At the DD-RSH-CAM, as a correction to r²SCAN level, a LaLuO$_3$(100) slab (Pnma, #62) shows an ionisation energy by DD-RSH-CAM of 7.25 eV and an electron affinity by DD-RSH-CAM of -0.35 eV.
According to DD-RSH-CAM, as a correction to r²SCAN, an AgCd$_2$AlS$_4$(110) slab (Pmn2$_1$, #31) (against: CdS) has an ionisation energy by DD-RSH-CAM of 7.21 eV and an electron affinity by DD-RSH-CAM of 3.91 eV.
According to DD-RSH-CAM, as a correction to r²SCAN+rVV10, the (110) surface of chalcopyrite CuGaTe2 (I-42d) has an ionisation energy by DD-RSH-CAM of 5.30 eV and an electron affinity by DD-RSH-CAM of 3.38 eV.
At the DD-RSH-CAM, as a correction to r²SCAN+rVV10 level, a Mg$_2$ZnO$_3$(10-12) slab (P-3m1, #164) shows an ionisation energy by DD-RSH-CAM of 7.07 eV and an electron affinity by DD-RSH-CAM of 0.29 eV.
According to DD-RSH-CAM, as a correction to r²SCAN, a BeCdGe$_2$P$_4$(110) slab (I-4, #82) (remark: from the mean of two faces 0.4 eV apart) has an ionisation energy by DD-RSH-CAM of 5.63 eV and an electron affinity by DD-RSH-CAM of 3.89 eV.
According to DD-RSH-CAM, as a correction to r²SCAN+rVV10, a modified spinel Mg$_2$SiO$_4$(001) slab (remark: about 0.3 eV less on a face of like energy) has an ionisation energy by DD-RSH-CAM of 9.61 eV and an electron affinity by DD-RSH-CAM of 0.73 eV.
According to DD-RSH-CAM, as a correction to r²SCAN, the (001) surface of BaGa4O7 (C2/c) (remark: about 1.2 eV less on a face of like energy) has an ionisation energy by DD-RSH-CAM of 8.55 eV and an electron affinity by DD-RSH-CAM of 2.22 eV.
According to DD-RSH-CAM, as a correction to r²SCAN, the (110) surface of MgGeAs2 (I-42d) (against: GaAs) has an ionisation energy by DD-RSH-CAM of 5.42 eV and an electron affinity by DD-RSH-CAM of 3.73 eV.
According to DD-RSH-CAM, as a correction to r²SCAN+rVV10, a DyAsTe(101) slab (Pnma, #62) (remark: 4f levels left out) has an ionisation energy by DD-RSH-CAM of 4.21 eV and an electron affinity by DD-RSH-CAM of 3.74 eV.
According to DD-RSH-CAM, as a correction to r²SCAN+rVV10, the (011) surface of BaTeS3 (Pnma) (remark: about 0.6 eV more on a face of like energy) has an ionisation energy by DD-RSH-CAM of 5.49 eV and an electron affinity by DD-RSH-CAM of 2.36 eV.
At the DD-RSH-CAM, as a correction to r²SCAN level, a Sr$_2$SiS$_4$(10-1) slab (P2$_1$/m, #11) (atoms: as cut) shows an ionisation energy by DD-RSH-CAM of 4.90 eV and an electron affinity by DD-RSH-CAM of 0.11 eV.
At the DD-RSH-CAM, as a correction to r²SCAN level, an ilmenite-type CaSnO$_3$(01-12) slab shows an ionisation energy by DD-RSH-CAM of 7.88 eV and an electron affinity by DD-RSH-CAM of 1.49 eV. In experiments on CaSnO3 (Pnma), the ionisation energy is 8.207 eV (film, 17 nm, in situ UPS).